Relaxed structures from a DFT study of interstitial Ni in Ta3N5 (Cmcm)

They can include metastable forms and reference structures, such as a clean host or a free molecule. Learned potentials proposed many of the starting structures, and made any amorphous part.

A periodic cell (N50NiTa30), relaxed in DD-RSH-CAM with forces of up to 0.17 eV/Å left:
81
Lattice="0 -10.2616 0 0 0 10.2984 -9.6807 -5.1308 0" pbc="T T T"
Ta -7.722 -11.636 0.618
Ta -3.885 -11.639 0.616
Ta -5.805 -6.516 0.599
Ta -1.926 -6.496 0.617
Ta -0.005 -1.362 0.617
N -5.807 -12.315 0.737
N -9.663 -12.234 0.76
N -7.765 -7.093 0.762
N -3.858 -7.089 0.763
N -1.956 -1.978 0.76
N -7.797 -9.788 1.238
N -3.838 -9.788 1.232
N -0.008 -9.771 1.218
Ni -5.812 -9.324 1.164
N -5.816 -4.674 1.222
N -1.935 -4.641 1.218
N -5.814 -7.669 2.533
N -7.733 -12.688 2.572
Ta -7.771 -8.23 2.593
Ta -3.865 -8.231 2.593
Ta -0.002 -8.239 2.563
N -1.911 -7.543 2.572
Ta -5.82 -3.145 2.569
Ta -1.953 -3.11 2.566
N -3.889 -2.427 2.574
N -0.034 -2.406 2.577
N -9.678 -14.901 3.931
N -7.763 -9.773 3.944
N -3.846 -9.773 3.941
N -5.808 -4.662 3.933
N -1.933 -4.641 3.932
N -5.811 -12.254 4.391
N -9.676 -12.232 4.383
N -7.747 -7.093 4.381
N -3.876 -7.091 4.377
N -1.947 -1.971 4.386
Ta -7.743 -11.628 4.537
Ta -3.873 -11.628 4.535
Ta -1.927 -6.488 4.532
Ta -0.009 -1.357 4.529
Ta -5.81 -6.491 4.576
Ta -7.748 -8.888 5.764
Ta -3.868 -8.89 5.763
Ta -0.004 -8.882 5.761
Ta -5.809 -3.73 5.763
Ta -1.933 -3.749 5.763
N -7.744 -13.407 5.916
N -9.677 -8.272 5.917
N -5.804 -8.281 5.92
N -1.934 -8.271 5.918
N -3.869 -3.146 5.914
N -7.73 -10.736 6.368
N -3.891 -10.736 6.367
N -5.81 -5.611 6.364
N -1.93 -5.6 6.364
N -0.012 -0.47 6.366
N -5.805 -12.971 7.713
N -9.675 -12.942 7.72
Ta -7.733 -12.269 7.725
Ta -3.858 -12.27 7.726
N -7.743 -7.816 7.732
N -3.866 -7.817 7.732
Ta -9.678 -7.128 7.725
Ta -5.796 -7.134 7.725
Ta -1.915 -7.127 7.728
N -1.934 -2.68 7.718
N -7.749 -10.741 9.075
N -3.864 -10.741 9.072
N -5.803 -5.627 9.072
N -1.922 -5.602 9.078
N -0.008 -0.47 9.08
N -7.739 -13.419 9.52
N -5.808 -8.315 9.537
N -1.921 -8.268 9.535
N -3.873 -3.156 9.518
N -0.013 -3.138 9.531
Ta -3.865 -8.885 9.648
Ta -7.76 -8.883 9.651
Ta 0 -8.881 9.682
Ta -5.812 -3.761 9.678
Ta -1.942 -3.752 9.686

A periodic cell (N50NiTa30), relaxed in DD-RSH-CAM with forces of up to 0.15 eV/Å left:
81
Lattice="0 -10.2616 0 0 0 10.2984 -9.6807 -5.1308 0" pbc="T T T"
Ta -3.845 -11.66 0.596
Ta -7.762 -11.65 0.591
Ta -9.677 -6.493 0.62
Ta -5.8 -6.499 0.628
Ta -1.931 -6.484 0.615
N -5.815 -12.237 0.762
N -7.752 -7.105 0.77
N -3.861 -7.099 0.77
N -0.005 -7.111 0.757
N -1.934 -1.979 0.762
N -9.678 -14.902 1.218
N -7.806 -9.787 1.229
N -3.812 -9.79 1.228
Ni -5.809 -9.592 1.198
N -5.814 -4.646 1.218
N -1.948 -4.638 1.215
N -5.806 -7.635 2.538
Ta -9.68 -13.373 2.578
N -7.75 -12.695 2.57
Ta -7.793 -8.206 2.596
Ta -3.838 -8.207 2.599
N -1.915 -7.538 2.577
Ta -5.825 -3.124 2.579
Ta -1.962 -3.114 2.577
N -3.881 -2.434 2.569
N -0.024 -2.409 2.58
N -7.744 -9.766 3.93
N -3.883 -9.77 3.933
N -0.015 -9.769 3.936
N -5.814 -4.655 3.934
N -1.934 -4.634 3.933
N -5.816 -12.248 4.383
N -7.74 -7.088 4.365
N -3.87 -7.09 4.368
N -0.001 -7.098 4.391
N -1.942 -1.966 4.385
Ta -7.739 -11.62 4.528
Ta -3.873 -11.63 4.526
Ta -1.915 -6.477 4.539
Ta -0.016 -1.361 4.535
Ta -5.805 -6.497 4.566
Ta -7.746 -8.884 5.764
Ta -3.887 -8.893 5.761
Ta -0.009 -8.875 5.764
Ta -5.805 -3.733 5.762
Ta -1.927 -3.732 5.774
N -7.753 -13.404 5.916
N -9.666 -8.264 5.898
N -5.799 -8.268 5.908
N -1.944 -8.266 5.918
N -3.878 -3.142 5.904
N -7.724 -10.733 6.361
N -3.877 -10.74 6.361
N -5.804 -5.615 6.372
N -1.922 -5.592 6.368
N -0.003 -0.469 6.368
N -5.815 -12.975 7.718
Ta -7.735 -12.274 7.708
Ta -3.856 -12.28 7.708
N -7.728 -7.829 7.744
N -3.874 -7.828 7.749
N -0.002 -7.812 7.717
Ta -5.804 -7.12 7.735
Ta -1.916 -7.122 7.715
N -1.935 -2.689 7.717
Ta -0.002 -1.995 7.717
N -7.776 -10.737 9.066
N -3.842 -10.745 9.064
N -9.678 -5.607 9.081
N -5.803 -5.621 9.085
N -1.927 -5.599 9.078
N -7.748 -13.403 9.523
N -1.92 -8.275 9.524
N -3.881 -3.14 9.533
N -0.012 -3.14 9.544
Ta -7.799 -8.873 9.614
Ta -3.833 -8.885 9.617
N -5.799 -8.34 9.619
Ta -9.676 -14.015 9.682
Ta -5.807 -3.746 9.676
Ta -1.945 -3.743 9.67

A periodic cell (N50NiTa30, charge +2), relaxed in DD-RSH-CAM with forces of up to 0.14 eV/Å left:
81
Lattice="0 -10.2616 0 0 0 10.2984 -9.6807 -5.1308 0" pbc="T T T"
Ta -7.797 -11.671 0.565
Ta -3.811 -11.669 0.563
Ta -9.673 -6.493 0.608
Ta -5.806 -6.515 0.602
Ta -1.938 -6.494 0.608
N -7.752 -7.109 0.765
N -3.87 -7.101 0.765
N -0.021 -7.121 0.751
N -1.916 -1.997 0.754
N -5.805 -11.885 0.897
N -5.806 -4.593 1.137
N -7.712 -9.8 1.22
N -3.908 -9.798 1.218
N -0.005 -9.779 1.201
N -1.934 -4.649 1.201
Ni -5.81 -9.927 1.463
N -5.812 -7.947 2.383
N -7.751 -12.727 2.558
Ta -0.003 -8.268 2.567
Ta -7.817 -8.242 2.587
Ta -3.816 -8.243 2.584
N -1.909 -7.552 2.567
Ta -5.82 -3.136 2.604
Ta -1.953 -3.136 2.567
N -3.869 -2.458 2.565
N -0.032 -2.413 2.574
N -7.804 -9.794 3.923
N -3.804 -9.793 3.923
N -0.007 -9.785 3.928
N -5.809 -4.666 3.913
N -1.923 -4.655 3.927
N -7.717 -7.101 4.328
N -3.904 -7.1 4.327
N -5.812 -12.262 4.375
N -0.007 -7.117 4.381
N -1.933 -1.987 4.384
Ta -3.849 -11.65 4.507
Ta -7.767 -11.65 4.51
Ta -1.932 -6.499 4.521
Ta -0.004 -1.369 4.519
Ta -5.808 -6.484 4.625
Ta -7.751 -8.907 5.74
Ta -3.862 -8.909 5.739
Ta -5.807 -3.715 5.749
Ta -0.005 -8.894 5.755
Ta -1.927 -3.762 5.756
N -7.747 -13.41 5.906
N -9.669 -8.28 5.902
N -5.804 -8.289 5.915
N -1.94 -8.281 5.906
N -3.864 -3.149 5.904
N -7.723 -10.744 6.345
N -3.898 -10.744 6.347
N -9.678 -5.615 6.357
N -5.808 -5.609 6.357
N -1.942 -5.616 6.355
N -9.672 -12.954 7.722
N -5.803 -12.956 7.696
Ta -7.738 -12.257 7.694
Ta -3.853 -12.257 7.692
N -7.744 -7.842 7.726
N -3.864 -7.843 7.726
Ta -5.797 -7.184 7.707
Ta -1.913 -7.132 7.704
N -1.935 -2.694 7.718
Ta 0 -2 7.704
N -5.81 -5.636 9.044
N -7.818 -10.731 9.055
N -3.787 -10.73 9.055
N -9.662 -5.611 9.066
N -1.95 -5.611 9.066
N -7.714 -13.389 9.549
N -5.806 -8.268 9.531
N -1.926 -8.288 9.528
N -0.007 -3.156 9.526
N -3.897 -3.126 9.545
Ta -7.788 -8.87 9.608
Ta -3.833 -8.87 9.607
Ta -5.811 -3.822 9.582
Ta -9.678 -14.026 9.662
Ta -1.944 -3.766 9.664

A periodic cell (N50NiTa30, charge +2, net moment 2 μB), relaxed in DD-RSH-CAM with forces of up to 0.23 eV/Å left:
81
Lattice="0 -10.2616 0 0 0 10.2984 -9.6807 -5.1308 0" pbc="T T T"
Ta -7.803 -11.684 0.558
Ta -3.803 -11.68 0.557
Ta -9.674 -6.492 0.601
Ta -5.804 -6.521 0.621
Ta -1.935 -6.493 0.602
N -0.018 -7.126 0.747
N -1.918 -2.002 0.748
N -7.759 -7.108 0.764
N -3.862 -7.099 0.764
N -5.806 -12.016 0.854
N -7.79 -9.791 1.209
N -3.83 -9.79 1.208
N -0.009 -9.779 1.199
N -5.806 -4.616 1.156
N -1.933 -4.648 1.2
Ni -5.811 -9.912 1.531
N -5.811 -7.802 2.453
Ta -9.678 -13.398 2.566
N -7.751 -12.722 2.556
Ta -7.835 -8.211 2.583
Ta -3.803 -8.21 2.584
N -1.903 -7.538 2.57
Ta -5.82 -3.141 2.582
Ta -1.961 -3.136 2.567
N -3.869 -2.453 2.562
N -0.039 -2.4 2.575
N -7.729 -9.787 3.902
N -3.881 -9.786 3.903
N -0.01 -9.781 3.927
N -5.809 -4.672 3.907
N -1.921 -4.651 3.927
N -7.736 -7.103 4.343
N -3.884 -7.1 4.342
N -5.812 -12.27 4.368
N -9.68 -12.243 4.38
N -1.942 -1.982 4.384
Ta -7.756 -11.646 4.511
Ta -3.861 -11.648 4.509
Ta -1.922 -6.495 4.527
Ta -0.014 -1.366 4.526
Ta -5.808 -6.492 4.594
Ta -7.743 -8.906 5.736
Ta -3.869 -8.907 5.735
Ta -5.808 -3.741 5.746
Ta -0.003 -8.889 5.754
Ta -1.928 -3.756 5.755
N -7.742 -13.41 5.897
N -9.666 -8.28 5.902
N -5.805 -8.286 5.915
N -1.943 -8.283 5.907
N -3.868 -3.149 5.894
N -7.734 -10.745 6.342
N -3.886 -10.744 6.343
N -5.808 -5.626 6.354
N -1.934 -5.609 6.357
N -0.003 -0.478 6.359
N -5.804 -12.97 7.691
N -9.67 -12.948 7.715
Ta -7.735 -12.262 7.692
Ta -3.857 -12.264 7.69
N -7.738 -7.843 7.731
N -3.87 -7.841 7.731
Ta -5.797 -7.173 7.723
Ta -1.911 -7.134 7.699
N -1.937 -2.689 7.711
Ta -0.001 -2.003 7.701
N -7.791 -10.739 9.054
N -3.81 -10.738 9.053
N -9.661 -5.613 9.064
N -5.811 -5.635 9.055
N -1.948 -5.613 9.063
N -7.721 -13.396 9.54
N -1.92 -8.286 9.521
N -0.013 -3.155 9.517
N -3.89 -3.134 9.535
Ta -7.797 -8.878 9.608
Ta -3.825 -8.879 9.606
N -5.805 -8.311 9.581
Ta -5.81 -3.81 9.611
Ta -9.678 -14.028 9.658
Ta -1.944 -3.77 9.66

A periodic cell (N50NiTa30, charge +4), relaxed in DD-RSH-CAM:
81
Lattice="0 -10.2616 0 0 0 10.2984 -9.6807 -5.1308 0" pbc="T T T"
Ta -7.756 -11.655 0.612
Ta -3.865 -11.654 0.613
Ta -9.676 -6.527 0.635
Ta -5.807 -6.529 0.632
Ta -1.942 -6.524 0.628
N -5.813 -12.254 0.775
N -7.737 -7.146 0.801
N -3.883 -7.146 0.799
N -0.011 -7.128 0.794
N -1.934 -1.999 0.787
N -7.778 -9.809 1.244
N -3.851 -9.808 1.245
N -0.009 -9.801 1.224
N -5.805 -4.656 1.224
N -1.941 -4.671 1.221
Ta -5.816 -3.178 2.537
N -7.753 -12.744 2.598
Ta -7.722 -8.303 2.574
Ta -3.914 -8.305 2.579
Ta -0.065 -8.306 2.558
N -9.647 -7.631 2.59
N -1.981 -7.642 2.601
N -5.813 -7.53 2.601
Ta -1.895 -3.174 2.553
N -3.87 -2.473 2.599
N -9.646 -14.921 3.956
N -7.39 -9.836 4.02
N -4.227 -9.834 4.022
N -1.968 -4.658 3.952
N -5.8 -4.624 3.968
N -5.81 -12.13 4.438
Ta -7.833 -11.771 4.426
Ta -3.781 -11.769 4.437
N -7.743 -7.193 4.448
N -0.054 -7.094 4.378
N -1.886 -1.971 4.371
N -3.884 -7.186 4.455
Ta -9.65 -6.499 4.53
Ta -5.806 -6.505 4.495
Ta -1.967 -6.499 4.527
Ni -5.811 -10.274 5.164
Ta -9.655 -14.045 5.801
Ta -5.815 -3.781 5.832
Ta -1.972 -3.787 5.795
N -7.737 -13.36 5.872
Ta -7.842 -8.777 5.888
Ta -3.789 -8.775 5.9
N -5.812 -8.41 5.893
N -1.887 -8.323 5.95
N -3.879 -3.092 5.879
N -0.055 -3.186 5.956
N -7.391 -10.712 6.306
N -4.235 -10.71 6.308
N -5.821 -5.659 6.361
N -9.653 -5.626 6.373
N -1.977 -5.627 6.372
N -5.809 -13.017 7.727
N -9.64 -12.904 7.726
Ta -7.707 -12.24 7.748
N -7.753 -7.813 7.73
N -3.868 -7.804 7.731
N -1.975 -2.654 7.735
Ta -3.9 -12.243 7.751
Ta -5.806 -7.111 7.786
Ta -1.876 -7.109 7.77
Ta -0.046 -1.98 7.773
N -7.772 -10.738 9.083
N -3.842 -10.737 9.083
N -5.817 -5.629 9.102
N -1.932 -5.614 9.104
N -0.001 -0.484 9.105
N -7.739 -13.4 9.528
N -1.93 -8.287 9.534
N -0.007 -3.154 9.54
N -3.886 -3.138 9.525
N -5.808 -8.292 9.552
Ta -9.679 -14.024 9.699
Ta -7.758 -8.89 9.712
Ta -3.865 -8.891 9.715
Ta -5.816 -3.757 9.691
Ta -1.946 -3.756 9.691

A periodic cell (N50NiTa30, charge +4), relaxed in DD-RSH-CAM with forces of up to 0.12 eV/Å left:
81
Lattice="0 -10.2616 0 0 0 10.2984 -9.6807 -5.1308 0" pbc="T T T"
Ta -7.747 -11.666 0.597
Ta -3.874 -11.667 0.599
Ta -5.809 -6.52 0.632
Ta -1.936 -6.527 0.63
Ta -0.003 -1.397 0.635
N -5.814 -12.258 0.791
N -7.74 -7.153 0.798
N -3.885 -7.153 0.795
N -0.007 -7.13 0.785
N -1.938 -2 0.783
N -7.754 -9.817 1.247
N -3.876 -9.817 1.249
N -0.02 -9.805 1.223
N -5.801 -4.667 1.226
N -1.925 -4.675 1.222
Ta -1.875 -3.182 2.547
N -7.768 -12.742 2.579
Ta -7.73 -8.304 2.579
Ta -3.914 -8.302 2.581
Ta -0.087 -8.312 2.551
N -9.651 -7.617 2.582
N -5.816 -7.562 2.61
N -1.981 -7.624 2.587
Ta -5.815 -3.175 2.566
N -3.858 -2.472 2.583
N -5.805 -4.659 3.95
N -9.656 -14.922 3.952
N -7.565 -9.878 3.993
N -4.057 -9.879 3.994
N -1.964 -4.663 3.952
N -5.814 -12.236 4.388
Ta -7.833 -11.805 4.377
Ta -3.781 -11.803 4.389
N -7.749 -7.201 4.435
N -3.88 -7.2 4.439
N -0.06 -7.122 4.368
N -1.883 -1.998 4.363
Ta -9.665 -6.499 4.535
Ta -5.81 -6.518 4.533
Ta -1.954 -6.503 4.531
Ni -5.811 -10.275 5.175
Ta -9.668 -14.039 5.795
Ta -5.812 -3.761 5.792
Ta -1.958 -3.782 5.792
N -7.742 -13.336 5.884
Ta -7.844 -8.74 5.921
Ta -3.788 -8.737 5.934
N -5.81 -8.3 5.941
N -3.873 -3.073 5.888
N -1.881 -8.29 5.955
N -0.059 -3.151 5.96
N -7.561 -10.661 6.363
N -4.065 -10.661 6.362
N -9.66 -5.618 6.375
N -5.817 -5.62 6.377
N -1.965 -5.621 6.374
N -5.806 -12.997 7.719
N -9.644 -12.929 7.74
Ta -7.711 -12.258 7.749
N -7.764 -7.811 7.742
N -3.852 -7.803 7.745
N -1.968 -2.674 7.746
Ta -3.89 -12.256 7.752
Ta -5.806 -7.112 7.758
Ta -1.858 -7.104 7.775
Ta -0.061 -1.973 7.777
N -7.746 -10.733 9.069
N -3.867 -10.732 9.072
N -5.821 -5.619 9.105
N -1.921 -5.613 9.105
N -0.014 -0.481 9.105
N -7.738 -13.399 9.534
N -5.808 -8.289 9.534
N -1.934 -8.287 9.542
N -0.001 -3.155 9.544
N -3.88 -3.137 9.531
Ta -7.747 -8.88 9.723
Ta -3.875 -8.879 9.726
Ta -0.007 -8.892 9.697
Ta -5.812 -3.768 9.695
Ta -1.935 -3.759 9.692
